Computed values

When Ba4AlGa3Si4H4 (P3m1, trigonal) (lattice fixed to that of Sr4AlGa3Si4H4) is calculated with HSE06, the calculated direct band gap is 1.461 eV. We ran HSE06@PBE on K2GeF6 (P-3m1) and found that its calculated direct band gap is 8.477 eV. We ran MS2 on zincite (ZnO) ((0001) plane strained biaxially by -3%) and found that its calculated direct band gap is 0.702 eV. Measurements on unstrained ZnO (P63mc) find a band gap of 3.4 eV (0 K). We ran PBEsol on CaF2 (Fm-3m, cubic) ((001) in-plane biaxial strain of +2%, no out-of-plane cell relaxation) and found that its calculated direct band gap is 6.870 eV. Experimentally, unstrained CaF2 (Fm-3m) has a smallest direct gap of 12.1 eV (far-UV reflectance). We ran PBE on ScHf2TaO8 (I-4, tetragonal) ((001) in-plane biaxial strain of +3%, no out-of-plane cell relaxation) and found that its calculated direct band gap is 3.816 eV. When cubic CsPbF3 (Pm-3m) (+2% biaxial strain in the (001) plane) is calculated with PBE, the calculated direct band gap is 2.931 eV. We ran PBEsol on Sr2BiTaO6 (Amm2, orthorhombic) (under an applied pressure of 1.5 GPa) and found that its calculated direct band gap is 1.702 eV. We ran HSE06@PBE on KBiZr2O6 (C2/m) and found that its calculated direct band gap is 4.321 eV.